First-principles data

vdW-DF-cx gives Ca$_2$ClI$_5$In$_2$ in #38 an average volume per atom of 36.5 A^3/atom. LDA gives Mo$_2$NiPtTi$_8$ in #139 a DOS within ~0.4 eV of E$_F$ of 1.331 states/eV per atom. optPBE-vdW predicts that C2HgN2S2 in C2/m has an average volume per atom of 20.8 A^3/atom. In the lab, it shows a volume of 20.12 Å³/atom (diffraction). r²SCAN predicts that Au$_2$C in #194 has a DOS within ~0.2 eV of E$_F$ of 0.379 states/eV per atom. GFN1-xTB (tight binding) gives C$_2$NTi$_3$ in #164 a lowest zone-center optical phonon frequency (negative if imaginary) of 141.7 cm-1. GGA-PBEsol gives Sr2Cu3Ge in R-3m (on the lattice of Sr2Pd3Ge) (remark: without LO-TO splitting) a highest Γ-point phonon frequency of 152 cm-1. vdW-DF3-opt2 gives K$_2$S$_2$Sr in #164 an E$_{form}$ of -1.57 eV/atom. r²SCAN predicts that AlGa$_2$InO$_6$ in #148 (P = 5 GPa) (remark: doubtful) has a lattice thermal conductivity κ$_L$ along c at room temperature of 7.762 W/m·K. PBEsol0 predicts that K$_6$O$_2$S in #162 (P = 6 GPa) (remark: without LO-TO splitting) has a highest Γ-point phonon frequency of 368 cm-1. PBEsol+U gives La$_4$O$_{12}$Ti$_3$ in #148 a theoretical electronic band gap of 3.27 eV. When it is measured, the band gap is 3.95 eV (powder, diffuse reflectance onset). r²SCAN predicts that CCrN$_2$Nb$_2$ in #71 (ε$_{biax}$ = +1.5% in the (010) plane) has a longest Nb bond length in the first coordination shell of 2.353 Å and a (010) out-of-plane strain of -0.711 %. r²SCAN predicts that AlNiF6 in R-3 has an E$_{form}$ of -2.85 eV/atom. SOGGA gives BaCaF$_2$ in #166 a single-crystal elastic constant C44 of 19.71 GPa, a Poisson's ratio (Hill) of 0.310, a longitudinal acoustic velocity (polycrystalline average) of 4.316 km/s, a transverse acoustic velocity v$_T$ in polycrystalline form of 2.263 km/s and a Debye temperature Θ$_D$ from the average sound velocity of 256.3 K. GGA-PBEsol gives GeLuRu$_2$Si in #42 a theoretical electronic band gap of 0.00 eV. GGA-PBEsol predicts that Bi$_2$CuO$_6$Ru in #146 (P = 6 GPa) (remark: not the ground state) has a relative change in volume ΔV/V$_0$ of -10.40 %. HISS+SOC predicts that InB3N3As in R3m has an average volume per atom of 9.9 A^3/atom.